{"compound": "Lu3Pt2CuIn3", "space_group": "P-62m", "method": "r2SCAN", "bulk elastic modulus [GPa]": 108}
{"compound": "MnB₂", "space_group": "R-3m", "observed": "MnB2 (P6/mmm): bulk modulus = 169.9 GPa (powder, X-ray diffraction in a diamond anvil cell)", "method": "r2SCAN", "bulk elastic modulus [GPa]": 185}
{"compound": "Y2NiIr6", "space_group": "R-3m", "method": "r2SCAN", "bulk elastic modulus [GPa]": 227}
{"compound": "CuInGeSe₄", "space_group": "I-4", "method": "r2SCAN+rVV10", "bulk elastic modulus [GPa]": 45}
{"compound": "Na2NiF4", "space_group": "I4/mmm", "method": "r2SCAN+rVV10", "bulk elastic modulus [GPa]": 70}
{"compound": "HfZrO₄", "space_group": "P2₁", "method": "r2SCAN", "bulk elastic modulus [GPa]": 214}
{"compound": "CsTaTeO₆", "space_group": "Imma", "method": "r2SCAN", "bulk elastic modulus [GPa]": 134}
{"compound": "AgSiAs", "space_group": "R3m", "method": "r2SCAN+rVV10", "bulk elastic modulus [GPa]": 65}
{"compound": "tulameenite (FePt₂Cu)", "method": "r2SCAN", "bulk elastic modulus [GPa]": 221}
{"compound": "BaCr₂O₃I", "space_group": "P2₁/m", "method": "r2SCAN+rVV10", "bulk elastic modulus [GPa]": 44}
{"compound": "LiZrSn", "space_group": "P6₃/mmc", "method": "r2SCAN", "bulk elastic modulus [GPa]": 84}
{"compound": "Mg₂Ni₃P", "space_group": "R-3m", "method": "r2SCAN", "bulk elastic modulus [GPa]": 144}
{"compound": "tetragonal Ruddlesden-Popper Sr₃Hf₂O₇", "system": "nonmagnetic calculation", "method": "PBE", "bulk elastic modulus [GPa]": 133}
{"compound": "LiTc", "space_group": "P-6m2", "system": "no spin", "method": "r2SCAN", "bulk elastic modulus [GPa]": 79}
{"compound": "BaZnSn", "space_group": "P6₃/mmc", "method": "r2SCAN+rVV10", "bulk elastic modulus [GPa]": 42}
{"compound": "K₂SrCdSb₂", "space_group": "Pmc2₁", "method": "r2SCAN+rVV10", "bulk elastic modulus [GPa]": 27}
{"compound": "GdNiZn", "space_group": "P-62m", "method": "PBE", "bulk elastic modulus [GPa]": 82}
{"compound": "MgAu₂Pb", "space_group": "P6₃/mmc", "method": "r2SCAN", "bulk elastic modulus [GPa]": 76}
{"compound": "Cs₃Ag₃C₁₆Cl₆", "space_group": "Pm", "method": "r2SCAN+rVV10", "bulk elastic modulus [GPa]": 62}
{"compound": "HfSiS", "space_group": "P4/nmm", "method": "PBE", "bulk elastic modulus [GPa]": 132}
{"compound": "Pt2NiSi", "space_group": "Fmmm", "method": "r2SCAN", "bulk elastic modulus [GPa]": 225}
{"compound": "Sc4Ni7Si6", "space_group": "Im-3m", "method": "PBE", "bulk elastic modulus [GPa]": 136}
{"compound": "ThRh₃B", "space_group": "Pm-3m", "method": "r2SCAN", "bulk elastic modulus [GPa]": 206}
{"compound": "ZrAuAl", "space_group": "P6₃/mmc", "method": "r2SCAN", "bulk elastic modulus [GPa]": 137}